Computed values

| crystal | method | volume [Å³/atom] | expt. |
|---|---|---|---|
| eta-carbide-type Ti4Ni2O | B3LYP | 13.2 | volume 12.98 Å³/atom (diffraction) |
| spinel sodium tungstate | vdW-DF2 | 14.2 | volume 13.59 Å³/atom (298 K, diffraction) |